{"formula": "HfZrTiN3", "sg": "#156", "case": "(0001) plane strained biaxially by -0.75%", "xc": "PBE", "strain normal to the (0001) plane [%]": 0.633}
{"formula": "HfZrN2", "sg": "#123", "case": "(100) plane strained biaxially by +3%", "xc": "PBEsol", "lattice constant c [Å]": 4.661, "density [g/cm³]": 10.27, "mean distance to the nearest neighbour [Å]": 2.274, "shortest distance from N to its first shell of neighbours [Å]": 2.274, "longest distance from N to its first shell of neighbours [Å]": 2.331, "strain normal to the (100) plane [%]": -1.889}
{"formula": "molybdic oxide-II", "sg": "#11", "case": "uniaxial ε_[010] = +1.6%, ε_⊥ = 0", "xc": "rVV10", "lowest optical phonon at the zone centre (negative if imaginary) [cm⁻¹]": 92.35}
{"formula": "Ga2PAs", "sg": "#156", "xc": "PBE+D3", "remark": "doubtful: the cell isn't fully relaxed", "volume [Å³/atom]": 22}
{"formula": "CaPbCrNbO6", "sg": "#216", "xc": "PBE", "magnetic moment [μB/atom]": 0.3}
{"formula": "Pb2HfTiO6", "sg": "#25", "xc": "PBE", "remark": "without LO-TO splitting", "highest zone-center phonon [cm-1]": 702}
{"formula": "Ru4CuAl5", "sg": "#187", "case": "in the Ag4CuAl5 lattice", "xc": "PBEsol", "mean distance to the nearest neighbour [Å]": 2.678, "mean distance from the Ru site to its 12 nearest neighbours [Å]": 2.782}
{"formula": "InAl2Sb3", "sg": "#156", "xc": "PET-OMAD-S (machine-learned potential)", "formation energy [eV/atom]": -0.1}
{"formula": "HfZrCN", "sg": "#160", "case": "in the HfTaCN lattice", "xc": "PBEsol+SOC", "theoretical band gap [eV]": 0.0}
{"formula": "NaGaTe2", "sg": "I4/mcm", "xc": "PET-OMAD-S+D3(BJ) (machine-learned potential)", "bulk modulus [GPa]": 31}
{"formula": "La4Rh3", "sg": "#220", "xc": "PBE", "volume [Å³/atom]": 26, "measured": "volume 25.70 Å³/atom (diffraction)"}
{"formula": "InScAl2N4", "sg": "P3m1", "case": "at 9 GPa", "xc": "r²SCAN", "static dielectric constant": 10}
{"formula": "Sr3Zr2HfO9", "sg": "#123", "xc": "r²SCAN", "volume [Å³/atom]": 14}
{"formula": "Ti2NbCN2", "sg": "#38", "case": "(100) plane strained biaxially by +1%", "xc": "PBEsol", "volume [Å³/atom]": 10}
{"formula": "Mg4GeSiO8", "sg": "#156", "case": "under uniaxial strain of -1.6% in the [0001] direction", "xc": "rigid-ion Morse (force field)", "energy relative to the unstrained cell [meV/atom]": 2.438, "uniaxial stress, positive in tension [GPa]": -4.368}
{"formula": "SnWS4", "sg": "#10", "xc": "rev-vdW-DF2", "mean distance from the S site to its 3 nearest neighbours [Å]": 2.539}
{"formula": "TaNbN2", "sg": "#43", "xc": "MACE-MPA-0 (machine-learned potential)", "shear modulus (Hill average) [GPa]": 177.0, "Young's modulus (Hill average) [GPa]": 453.4, "highest zone-centre vibration of the computed cell [cm⁻¹]": 631.5, "energy relative to the Pmma order [meV/atom]": -3.591, "Poisson's ratio (Hill average)": 0.281, "longitudinal speed of sound in a polycrystal [km/s]": 7.080}
{"formula": "gallium(III) arsenide (GaAs)", "sg": "#194", "xc": "r²SCAN", "longitudinal speed of sound in a polycrystal [km/s]": 4.086, "transverse speed of sound in a polycrystal [km/s]": 1.736, "elastic Debye temperature [K]": 218.5, "measured": "GaAs (F-43m): longitudinal speed of sound 5.24 km/s, transverse speed of sound 3.35 km/s (300 K); GaAs (cubic, F-43m): Debye temperature 344 K"}
{"formula": "InB4Sb5", "sg": "#8", "xc": "LDA", "volume [Å³/atom]": 20}
{"formula": "rock-salt AgF", "sg": "Fm-3m", "case": "+1% biaxial strain in the (110) plane", "xc": "AM05", "mean Fermi velocity [10⁵ m/s]": 2.152, "energy relative to the unstrained cell [meV/atom]": -0.237, "mean in-plane stress, positive in tension [GPa]": -0.348}
{"formula": "Sn2SSe", "sg": "#26", "xc": "PET-OMat-S (machine-learned potential)", "remark": "doubtful: it includes the strain energy of another functional's geometry", "energy relative to the Pmn21 order [meV/atom]": -0.057}
{"formula": "Ba2Ag2PBi", "sg": "#187", "xc": "PBE+D3", "bulk modulus [GPa]": 39}
{"formula": "AuFeMn2O6", "sg": "#146", "xc": "PBEsol", "magnetic moment [μB/atom]": 0.1}
{"formula": "diindium tritelluride (In2Te3)", "case": "two-dimensional (2D) nanosheet, in-plane ε_xx = ε_yy = +1%", "xc": "PBEsol", "work function [eV]": 5.4}
{"formula": "MgCd2Te3", "sg": "#156", "xc": "PET-OMat-S (machine-learned potential)", "shear modulus (Hill average) [GPa]": 12.37, "Young's modulus (Hill average) [GPa]": 33.23, "elastic constant C11 [GPa]": 55.76, "elastic constant C12 [GPa]": 27.43, "elastic constant C13 [GPa]": 23.37, "elastic constant C33 [GPa]": 57.37}
{"formula": "TaWMo2N2", "sg": "P21/m", "case": "+3% uniaxial strain along [100]", "xc": "PBEsol", "remark": "doubtful", "energy relative to the unstrained cell [meV/atom]": 12.46}
{"formula": "Ca8Fe3Rh2", "sg": "#221", "xc": "PBE", "magnetic moment [μB/atom]": 0.6}
{"formula": "anatase-type zirconium oxide", "sg": "#141", "xc": "PBE", "energy relative to the fluorite structure [meV/atom]": -58.58}
{"formula": "As6SSe4Te4", "case": "two-dimensional (2D) nanosheet", "xc": "r²SCAN", "remark": "doubtful", "electron affinity [eV]": 4.3}
{"formula": "zinc tin diphosphide (ZnSnP2)", "sg": "#115", "xc": "PET-OMat-S (machine-learned potential)", "lowest optical phonon at the zone centre (negative if imaginary) [cm⁻¹]": 83.62}
{"formula": "FeMg3S8", "sg": "R-3", "case": "-3% biaxial strain in the (11-20) plane", "xc": "PBEsol", "volume [Å³/atom]": 16}
{"formula": "Hf2P", "sg": "#189", "case": "(0001) plane strained biaxially by -3%", "xc": "r²SCAN", "lattice constant a [Å]": 6.844, "lattice constant c [Å]": 3.790, "density [g/cm³]": 12.57, "mean distance to the nearest neighbour [Å]": 2.652, "shortest distance from P to its first shell of neighbours [Å]": 2.563, "longest distance from P to its first shell of neighbours [Å]": 2.807}